Within WC, the Au-Cu compound Au$_3$Cu (Pm-3m) is found to have a volume of 16 Å^3/atom. In experiments on Au3Cu (Pm-3m), the volume is 15.76 Å³/atom (diffraction).